Computed values

Crystal	Symmetry	Case	lab value	Method	Result
orthorhombic HfTiNi6	Cmmm, #65	-	-	vdW-DF	density of states within about 0.2 eV of the Fermi energy 0.830 states/eV per atom
L10 NiFe	P4/mmm	+2.4% shear strain between [001] and [100]	unstrained NiFe (alloy, Fm-3m): ordered moment 2.6 μB (for Fe, neutron diffuse scattering)	LDA	density of states within about 0.2 eV of the Fermi energy 0.746 states/eV per atom; average vF 3.882 10⁵ m/s; spin polarization P close to the Fermi level -4.01 %; maximum local spin moment 2.305 Bohr magnetons; energy difference ΔE with respect to the unstrained lattice 3.008 meV per atom; shearing stress (τ) 3.890 GPa
trigonal In2GaAs2Sb	P3m1, #156	-	-	HSE12	density of states within about 0.2 eV of the Fermi energy 0.028 states/eV per atom
tetragonal BaMnSi	P4/nmm, #129	-	-	rSCAN	density of states within about 0.2 eV of the Fermi energy 0.730 states/eV per atom; spin polarization P close to the Fermi level -22.51 %; maximum local spin moment 3.720 Bohr magnetons
orthorhombic Mg4Al	Immm, #71	-	-	BEEF-vdW	density of states within about 0.2 eV of the Fermi energy 0.405 states/eV per atom
DyMn2Si2	I4/mmm	-	-	PBEsol+SOC	density of states within about 0.2 eV of the Fermi energy 1.765 states/eV per atom; maximum local spin moment 4.594 Bohr magnetons; maximum absolute m_orb over all atomic sites 2.750 Bohr magnetons
L12 Mn3Ge	Pm-3m	+2% biaxial strain in the (001) plane	unstrained Mn3Ge (Pm-3m): ordered moment 0.87 μB (powder, for Mn, saturation magnetisation per Mn)	optB86b-vdW	density of states within about 0.2 eV of the Fermi energy 1.152 states/eV per atom; average vF 1.895 10⁵ m/s; spin polarization P close to the Fermi level 49.29 %; maximum local spin moment 1.711 Bohr magnetons; energy difference ΔE with respect to the unstrained lattice 1.814 meV per atom; avg. in-plane stress (+ = tension) 1.008 GPa
monoclinic WVGe2Si2	Cm, #8	-	-	HSE12s+SOC	density of states within about 0.2 eV of the Fermi energy 0.281 states/eV per atom